Task: estimate the hybrid DFT (HSE06) result for Tl2Hg3S4 (space group C2/c).
Answer: calculated band-gap energy 2.58 eV
As measured, Tl2Hg3S4 (C2/c) has an optical gap of 2.05 eV (at an unstated temperature).

Q: What does r2SCANh give for zirconium trichloride (ZrCl3) (space group P6_3/mcm)?
A: The calculated band-gap energy is 1.16 eV.